First-principles data

Formula	Symmetry	System	Theory	Remark	Result	lab value
Mg2CdZnSe4	Cm	-	DFT (PBEsol)	-	atomic volume 26 Å³/atom	-
NaLiAg2HfS4	P-42m	-1% biaxial strain in the (001) plane	r2SCAN meta-GGA	without LO-TO splitting	ω_max(Γ) 433 1/cm	-
CsIrTe2	P-3m1	-	optB86b-vdW	-	atomic volume 31 Å³/atom	-
Sr2K3TlO4	Cm	-	rVV10	doubtful	hole conductivity effective mass (directional harmonic mean) 3.290 mₑ	-
K2MgBrClI2	Immm	-	r2SCAN+D4	-	E_f -1.9 eV per atom	-
MgCdSn2O6	Pm	-	MACE-MPA-0 (machine-learned potential)	-	speed of sound (shear waves, polycrystal) 2.543 km s⁻¹; θD from elastic constants 347.9 K	-
B2 IrAl	Pm-3m	+2.25% biaxial strain in the (110) plane	r2SCAN-L	-	density of states N(E) averaged over approximately EF ± 0.2 eV 0.330 states/eV per atom; mean Fermi velocity ⟨vF⟩ 3.541 10⁵ m/s; E_strained − E_unstrained 15.93 meV atom⁻¹; average in-plane stress (σxx + σyy)/2 (tensile > 0) 8.147 GPa	-
Cu3AsS4	P-43m	+1% biaxial strain in the (111) plane	PET-MAD-S 1.6 (machine-learned potential)	without LO-TO splitting	ω_max(Γ) 315 1/cm	-
Rb2SeCl4IBr	I4mm	-	BLYP	-	atomic volume 38 Å³/atom	-
HfSe2	R-3m	-3% biaxial strain in the (0001) plane	SCAN+rVV10	-	E_strained − E_unstrained 22.67 meV atom⁻¹; average in-plane stress (σxx + σyy)/2 (tensile > 0) -4.799 GPa	-
AlBN2	R3m	-	M06-SX	-	calculated bandgap energy 4.5 eV	-
VIrSb	F-43m	at 2.5 GPa	DFT-LDA	without LO-TO splitting	ω_max(Γ) 222 1/cm	-
RuCu2	Immm	-	r2SCAN meta-GGA	-	density of states N(E) averaged over approximately EF ± 0.2 eV 0.989 states/eV per atom; mean Fermi velocity ⟨vF⟩ 3.845 10⁵ m/s; isotropically averaged Drude plasma energy 6.470 eV; directionally averaged resistivity–mean free path product 5.783 10⁻¹⁶ Ω m²	-
InAl2B2N5	Imm2	-3% uniaxial strain along [001]	r2SCAN meta-GGA	-	frequency of the lowest Γ-point optical mode (negative values denote imaginary frequencies) 136.1 1/cm	-
TiPtS2Se2	P3m1	-3% uniaxial strain along [1-100]	HSE06+D3(BJ)	-	E_strained − E_unstrained 7.649 meV atom⁻¹; uniaxial tensile stress (negative in compression) -4.234 GPa	-
Sr2Zn2In2Al3Ga	C2	-	HSE06 hybrid DFT	-	atomic volume 23 Å³/atom	-
molybdenum diarsenide	P-6m2	-	DFT (PBEsol)	-	frequency of the lowest Γ-point optical mode (negative values denote imaginary frequencies) 174.4 1/cm	-
Cs2Ba2AsSb	P4mm	-	r2SCAN+rVV10	-	calculated bandgap energy 1.4 eV	-
MgHgSi2P4	I-4	-	WC	-	CBM effective mass 0.31 mₑ	-
lead(II) oxide	Pnma	at 1 GPa	HSE06 hybrid DFT	-	calculated minimum direct band gap 2.680 eV	PbO (P4/nmm) at ambient pressure: smallest direct gap = 2.84 eV (300 K, optical absorption)
Ir2PtNi	I-4m2	+1.5% biaxial strain in the (001) plane	HSE06 hybrid DFT	-	frequency of the lowest Γ-point optical mode (negative values denote imaginary frequencies) 139.2 1/cm	-
GaB2N2P	P3m1	-	BEEF-vdW	-	E_f -0.1 eV per atom	-
LuRhF6	R-3	-	r2SCAN meta-GGA	doubtful: two programs disagree under PBEsol	atomic volume 14 Å³/atom	-
SrNiTeO6	P312	+1.2% biaxial strain in the (0001) plane	r2SCAN meta-GGA	-	strain perpendicular to the (0001) plane -1.109 %	-